Simulation summary

tetragonal In₅N₄P [I-4m2, No. 119]
functional: MACE-MPA-0 (machine-learned potential)
volume: 17.9 Å³ per atom

Mn2Pd3 [I4/mmm], spins parallel
functional: LDA
volume: 13.9 Å³ per atom

RaIrPtSe6 [P312]
functional: rMS-RPBEl
volume: 30.1 Å³ per atom

triclinic MgMn₂NbO₆ [P1, No. 1]
functional: optPBE-vdW
volume: 11.1 Å³ per atom

rhombohedral Sc₄PtCo₂Ga [R-3m, No. 166]
functional: PET-OMat-S (machine-learned potential)
volume: 17.0 Å³ per atom

monoclinic barium bismuth oxide [C2/m, No. 12]
functional: HSE06
volume: 16.4 Å³ per atom
measured: volume = 16.42 Å³/atom (diffraction)

tetragonal Ta₈Zn [I4/mmm, No. 139]
functional: PBEsol
volume: 17.3 Å³ per atom

orthorhombic Ti₃GaN [Cmcm, No. 63]
functional: HSE06
volume: 13.4 Å³ per atom